First-principles data

1. wurtzite-derived Zn₂PN₃: DSH computed bandgap energy 4.62 eV; vs lab value: band gap = 3.8 eV (powder, 295 K, diffuse reflectance)
2. GaBN₂ [P3m1], +2% biaxial strain in the (0001) plane, other dimensions held: MVS computed bandgap energy 3.87 eV
3. pyrochlore indium disilicate, +3.6% shear strain between [001] and [110]: DD-r2SCANH computed bandgap energy 4.86 eV
4. WMnBaO₆ [P312]: DFT-HSE06 computed bandgap energy 3.63 eV
5. AlNaSe₂ [I4̄2d], -1.6% uniaxial strain along [110]: DFT-HSE06 computed bandgap energy 3.72 eV
6. PbO₂ (lead dioxide) [Fm3̄m], at 4.5 GPa: DFT-HSE06 computed bandgap energy 0.00 eV; vs lab value: PbO2 (β, P42/mnm) at ambient pressure: optical gap = 1.7 eV
7. ZrMgTe₂ [P6₃/mmc], at 0.5 GPa: DFT (LDA) computed bandgap energy 0.24 eV
8. GaNiO₃ [P6₃/mmc], on the lattice of MnGaO3: DFT-r2SCAN computed bandgap energy 0.00 eV
9. AlCr₄Mn [F4̄3m], on the lattice of WCr4Al: MGGAC computed bandgap energy 0.00 eV
10. Al₆BAs₇ [R3m], +1.5% biaxial strain in the (0001) plane: DFT-HSE06 computed bandgap energy 1.01 eV
11. YCa₃NP₂ [Immm], +1.5% uniaxial strain along [001]: QSGW computed bandgap energy 1.88 eV
12. Xe (xenon) [P6₃/mmc], at 1.5 GPa: HSEsol computed bandgap energy 7.30 eV; vs lab value: Xe (solid) at ambient pressure: band gap = 9.3 eV (direct)
13. CsCl-type indium monotelluride: DFT-HSE06 computed bandgap energy 0.00 eV; vs lab value: InTe (tetragonal TlSe-type, I4/mcm): band gap = 0.4 eV (77 K, scanning tunnelling spectroscopy)
14. Sn₂LaKO₆ [P4/mmm]: DFT-PBEsol computed bandgap energy 1.46 eV
15. MgPbSnTe3 [P3m1], +3% uniaxial strain along [0001], other dimensions held: rMGGAC (remark: doubtful: the run may have ended in a false, metastable or unconverged electronic or spin state) computed bandgap energy 0.34 eV
16. CaAs [P6̄2m]: HSE03 computed bandgap energy 0.23 eV
17. C₅H₁₀N₂O₅ [C2/c], at 0.5 GPa: r2SCAN+D3(BJ) computed bandgap energy 5.36 eV
18. SnC (tin carbide) [P6₃mc], -1.6% uniaxial strain along [11-20]: optB88-vdW computed bandgap energy 1.21 eV
19. C2H18CdN2O12S2 [P-1]: HSE06+D3(BJ) computed bandgap energy 6.45 eV
20. Al3Ga4N4As3 [Imm2]: DFT-PBEsol computed bandgap energy 0.00 eV
21. BiMnKCl₆ [P312]: DFT-r2SCAN computed bandgap energy 3.54 eV
22. USn [Pm-3m]: DFT-HSE06 computed bandgap energy 0.00 eV
23. Cu₄Co₂Al [P1]: DFT-r2SCAN computed bandgap energy 0.00 eV
24. In2Ga2PAs3 [F-43m]: DFT-r2SCAN computed bandgap energy 0.32 eV
25. Mg₃Au₄Mn [I4/mmm]: DFT-PBEsol computed bandgap energy 0.00 eV
26. Ru₂La₃Ge₃ [C2/m]: r2SCAN+D3(BJ) computed bandgap energy 0.00 eV
27. NbOBrI2 [C2/m], +1% biaxial strain in the (010) plane: mBEEF computed bandgap energy 0.95 eV
28. TlAgRb₂F₆ [C2/m], +2% uniaxial strain along [100]: DFT-HSE06 computed bandgap energy 2.65 eV
29. Sn2GeSi5 [Ima2]: DFT-r2SCAN computed bandgap energy 0.26 eV
30. C₁₀H₁₀F₆ClN₂P [C2/m]: HSE06+D3 (remark: doubtful: the cell may not be fully relaxed) computed bandgap energy 5.49 eV
31. Rh₃Co₂Ru₃ [Pmm2], at 7.5 GPa: BEEF-vdW computed bandgap energy 0.00 eV
32. FeTi2Si2 [Immm]: vdW-DF-cx computed bandgap energy 0.00 eV